Q: What does DFT (r2SCAN) give for HgAl2Te4 (No. 121)?
A: The magnetic moment per atom is 0.0 μB/atom.

Q: What does an optimally tuned hybrid with spin-orbit coupling give for Zn2OH(OH) (No. 36)?
A: The computed energy band gap is 4.8 eV.

Q: What does DFT (r2SCAN) give for TiNiZn2 (311) (No. 216) (spin-paired calculation)?
A: The surface energy σ is 1.9 J m⁻².

Q: What does DFT (r2SCAN) give for a neutral Y vacancy in YRh2In (Fm-3m)?
A: The M_tot(with vacancy) − M_tot(pristine) is 0.00 μB.

Q: What does DFT (r2SCAN) give for BeCO3 (R-3c)?
A: The incompressibility is 169 GPa.

Task: estimate the r2SCAN+rVV10 result for Y5ZnSb3 (No. 193).
Answer: magnetic moment per atom 0.3 μB/atom

Q: What does DFT (r2SCAN) give for K3Yb2(PO4)3 (No. 230) (remark: the magnetic order is undecided)?
A: The maximum magnetic moment on an individual atom is 0.90 μB, the saturation magnetisation μ_0M_s is 0.00 T and the ferromagnetic stabilization energy relative to the lowest competing magnetic order is -1 meV per magnetic atom.

Task: estimate the r2SCAN+rVV10 result for Sc3HfC3 (No. 221).
Answer: atomic volume 14 Å3/atom

Task: estimate the DFT (r2SCAN) result for TlSr11Te12O48 (P2).
Answer: calculated density 5.20 g cm⁻³, energy above the convex hull of competing phases 9 meV atom⁻¹ and cohesive energy (E_coh) 4.45 eV/atom

Task: estimate the DFT (r2SCAN) result for C15 LaNi2.
Answer: atomic volume 16 Å3/atom
In the lab, LaNi2 (Fd-3m) shows a volume of 16.80 Å³/atom (diffraction).

Task: estimate the DFT (r2SCAN) result for Rb2PbS3 (11-1) (No. 12).
Answer: surface energy σ 0.1 J m⁻²

Q: What does DFT (r2SCAN) give for FeB (110) (No. 141)?
A: The work function Φ is 5.1 eV.
In experiments on FeB (Pnma), the work function is 3.6 eV.

Task: estimate the DFT (r2SCAN) result for Y2MgHfS6 (No. 14).
Answer: computed energy band gap 2.2 eV

Task: estimate the DFT (r2SCAN) result for Hf5Zr2N2 (401) (No. 12).
Answer: surface energy σ 1.6 J m⁻²

Task: estimate the DFT (r2SCAN) result for Gd2Pd2O7 (No. 227).
Answer: incompressibility 196 GPa

Q: What does DFT (r2SCAN) give for Sc2Pt6B (Fm-3m)?
A: The magnetic moment per atom is 0.0 μB/atom.

Q: What does DFT (r2SCAN) give for Y23Ir20 (No. 164)?
A: The area-weighted mean surface energy from the Wulff construction is 0.89 J m⁻², the Wulff area fraction of the main facet family is 60 %, the equilibrium morphology flatness is 2.68, the elongation of the crystal's equilibrium form is 1, the equilibrium crystal shape (ECS) sphericity Ψ is 0.75 and the nanoparticle formation energy (size 5 nm) is -0.659 eV/atom.

Task: estimate the DFT (r2SCAN) result for GaTi15O32 (No. 5) (remark: the magnetic order is undecided).
Answer: magnetic moment per atom 0.0 μB/atom

Q: What does PBE0 give for GdAl23Si6O48 (No. 6)?
A: The computed energy band gap is 7.2 eV.

Q: What does DFT (r2SCAN) give for the (001) surface of Ca3V2O8 (I4122) (remark: perhaps lowered by a distortion)?
A: The surface energy σ is 0.8 J m⁻².

Q: What does DFT (r2SCAN) give for PtCu2Ag5 (P4/mmm)?
A: The magnetic moment per atom is 0.0 μB/atom.

Task: estimate the r2SCAN+D4 result for LaSiC6 (001) (No. 59).
Answer: surface energy σ 0.2 J m⁻²

Q: What does DFT (r2SCAN) give for RbTi2O4 (No. 2)?
A: The atomic volume is 14 Å3/atom.

Q: What does DFT (r2SCAN) give for Y2Se3 (No. 70)?
A: The incompressibility is 44 GPa.